Computed values

With r2SCAN meta-GGA, we obtain for FeCo₄Al₅ (#123) a V/N of 12 A^3/atom.
Calculations on RbCuO2 (Cmcm) with r2SCAN meta-GGA yield a V/N of 19 A^3/atom. In the lab, it shows a volume of 19.50 Å³/atom (diffraction).
Calculations on Cu(IO3)2 (P21) with r2SCAN+U+rVV10 yield a V/N of 14 A^3/atom.
Calculations on Sc₂ZnN (#63) with r2SCAN meta-GGA yield a V/N of 15 A^3/atom.
With r2SCAN+rVV10, we obtain for BaCdSbF (#129) a V/N of 26 A^3/atom. As measured, it has a volume of 25.53 Å³/atom (200 K, diffraction).
Calculations on CeYRh₄ (#216) with r2SCAN meta-GGA yield a V/N of 18 A^3/atom.
Calculations on Bi₂(SeO₃)₂(SeO₄) (#15) with r2SCAN+rVV10 yield a V/N of 14 A^3/atom. Experimentally, it has a volume of 14.59 Å³/atom (173 K, diffraction).
Calculations on CoSnF6 (R-3) with r2SCAN+U yield a V/N of 13 A^3/atom. In the lab, it shows a volume of 13.65 Å³/atom (diffraction).
With r2SCAN+rVV10, we obtain for antimony thiophosphate (SbPS₄) (#2) a V/N of 26 A^3/atom. Measurements on it find a volume of 25.58 Å³/atom (293 K, diffraction).
With DFT (PBEsol), we obtain for Rh₄Zn₃As (#123) a V/N of 13 A^3/atom.
Calculations on LaPS (Pnma) with HSE06 hybrid DFT yield a V/N of 23 A^3/atom.
With r2SCAN meta-GGA, we obtain for Mn₂Ge (#194) a V/N of 14 A^3/atom.
With r2SCAN meta-GGA, we obtain for Cs₂AgAlF₆ (#166) a V/N of 17 A^3/atom.
With r2SCAN+rVV10, we obtain for ZrS2Br2 (C2/m) a V/N of 26 A^3/atom.
With HSE06+D3, we obtain for zinc-blende CdSe (F-43m) a V/N of 28 A^3/atom. In the lab, CdSe (P63mc) shows a volume of 28.05 Å³/atom (diffraction).
With r2SCAN meta-GGA, we obtain for Y₄Al₂O (#139) a V/N of 24 A^3/atom.
Calculations on Ca₅Al₉ (#166) with r2SCAN+rVV10 yield a V/N of 22 A^3/atom.
With r2SCAN meta-GGA, we obtain for CuAsS (#60) a V/N of 19 A^3/atom. Experimentally, CuAsS (Pnma) has a volume of 19.37 Å³/atom (diffraction).
With r2SCAN meta-GGA, we obtain for Ag4CdGe2S7 (Cc) a V/N of 23 A^3/atom. As measured, it has a volume of 22.37 Å³/atom (diffraction).
With r2SCAN meta-GGA, we obtain for Th₂B₂C₃ (#58) a V/N of 14 A^3/atom.
Calculations on NaScTiO4 (Pmc21) with r2SCAN meta-GGA yield a V/N of 11 A^3/atom.
Calculations on Mn₆RhPt (#123) with r2SCAN meta-GGA yield a V/N of 14 A^3/atom.
With r2SCAN+U, we obtain for TlFe3(SO4)2(OH)6 (R-3m) a V/N of 11 A^3/atom. Experimentally, TlFe3(SO4)2(OH)6 (R32) has a volume of 10.48 Å³/atom (183 K, diffraction).
With r2SCAN+U, we obtain for PtVO₄ (#65) a V/N of 10 A^3/atom.
With r2SCAN meta-GGA, we obtain for half-Heusler YPdSb a V/N of 24 A^3/atom.
With r2SCAN meta-GGA, we obtain for Fe₇Zn (#123) a V/N of 12 A^3/atom.
With r2SCAN+U, we obtain for perovskite iron(II) titanate a V/N of 10 A^3/atom. Experimentally, FeTiO3 (R-3) has a volume of 10.53 Å³/atom (diffraction).
Calculations on RbK₂Cu₃As₂ (#166) with r2SCAN meta-GGA yield a V/N of 25 A^3/atom.
Calculations on Mn2TiO6 (P-31m) with r2SCAN+U yield a V/N of 10 A^3/atom.
Calculations on LiSrB₃S₆ (#9) with r2SCAN+rVV10 yield a V/N of 20 A^3/atom. In experiments on it, the volume is 20.75 Å³/atom (diffraction).
With r2SCAN+rVV10, we obtain for CsSbO₃ (#148) a V/N of 19 A^3/atom.
With r2SCAN meta-GGA, we obtain for Ca2Sb2O7 (Imma) a V/N of 13 A^3/atom. Experiment gives Ca2Sb2O7 (Fd-3m) a volume of 12.27 Å³/atom (diffraction).